First-principles data

- Be2ZnCd2SSe4 (Cm): GGA-PBEsol theoretical band gap 1.49 eV
- RuSn8 (P-62m): rev-vdW-DF2 theoretical band gap 0.00 eV
- ScTlSe2 (R-3m): GW (G0W0 from r2SCAN) theoretical band gap 1.16 eV
- Ba2V2O7 (barium pyrovanadate) (C2/m), (110) surface, slab thickness = 18.5 Å: DFT-LDA theoretical band gap 3.36 eV; vs experiment: bulk Ba2V2O7 (P-1): band gap = 3.09 eV (powder, UV-visible absorption edge)
- Al2B2P3Sb (R3m), (11-20) surface, 9.1 Å film: HSE theoretical band gap 0.97 eV
- (100)-oriented Cd5OS4 surface (I-4m2), slab thickness = 6.1 Å: DFT-LDA (remark: doubtful: the cells may differ in a second way, such as a distortion that only some of them made, so their differences needn't come from the stated change) theoretical band gap 0.91 eV
- Ca3Nb3Ir6AlZn2 (F222): HSE theoretical band gap 0.00 eV
- (100)-oriented LaRhGa surface (P4/nmm), slab thickness = 10.7 Å: HSE theoretical band gap 0.00 eV
- (100)-oriented BaAu3Ge surface (I4mm), slab thickness = 9.5 Å: HSE theoretical band gap 0.00 eV
- In3GaAl2AsP5 (Cm): GW (G0W0 from r2SCAN) theoretical band gap 2.16 eV
- (100)-oriented Ag2GaBO4 surface (I-4), slab thickness = 12.1 Å: HSE theoretical band gap 2.18 eV
- (010)-oriented SrRhBi surface (P2_1/m), slab thickness = 9.0 Å: r²SCAN theoretical band gap 0.00 eV